First-principles data

| formula | symmetry | case | expt. | functional | remark | electron affinity [eV] |
|---|---|---|---|---|---|---|
| ZB InP (110) surface | - | 10.4 Å thin film | electron affinity = 4.4 eV ((110) face, derived from the photoelectric threshold) | PBE+D3(BJ) | - | 3.9 |
| SnGeSSe (11$\bar{2}$0) surface | R3m | 4.0 Å thin film | - | HSE06@PBE | - | 3.6 |
| InGaSb$_2$ (11$\bar{2}$0) surface | P3m1 | 4.5 Å thin film | - | HSE06+D3(BJ) | - | 3.5 |
| In$_3$PAsSb (100) surface | Imm2 | 4.4 Å thin film | - | DFT (PBEsol) | - | 3.8 |
| MgSiO$_3$ (100) surface | C2/m | 20.7 Å thin film | - | revPBE+D3(BJ) | - | 3.2 |
| SnGeSb$_4$Te$_8$ | P2/m | two-dimensional structure, 2-layer stack | - | DFT (r2SCAN) | - | 4.2 |
| ScHO$_2$ | Cmc2$_1$ | two-dimensional structure, layer number N = 1 | - | rev-vdW-DF2 | - | 1.6 |
| CuBiSCl$_2$ (100) surface | Cmcm | 8.0 Å thin film | - | r2SCAN+D3(BJ) | - | 4.4 |
| CdZn$_2$O$_3$ (100) surface | C2 | 15.3 Å thin film | - | DFT (PBE) | - | 5.1 |
| SrCaF$_4$ (11$\bar{2}$0) surface | R$\bar{3}$m | 5.9 Å thin film | - | DFT (PBEsol) | - | 1.0 |
| In$_4$NP$_3$ (11$\bar{2}$0) surface | R3m | 6.1 Å thin film | - | DFT (r2SCAN) | - | 4.4 |
| InS | R3m | sheet, 4 layers | - | HSE06@PBE | doubtful | 4.6 |